crystal  symmetry  experimental value  method  remark  result
La2ScAl3O9  Cmmm, orthorhombic  -  DFT (PBEsol)  -  theoretical smallest direct gap 2.457 eV
Mg5ZnSe6  Cmmm, orthorhombic  -  DFT (PBEsol)  without LO-TO splitting  highest zone-center phonon 228 cm⁻¹
γ-CuBr  F-43m, cubic  volume 23.09 Å³/atom (diffraction)  MACE-MPA-0 (machine-learned potential)  -  volume 24 Å³ per atom
Co4GeSi  R-3m  -  DFT (PBEsol)  -  density of states within about 0.2 eV of the Fermi level 1.400 states/eV per atom; spin polarisation near the Fermi level -44.19 %; largest spin moment on one atom 0.458 μB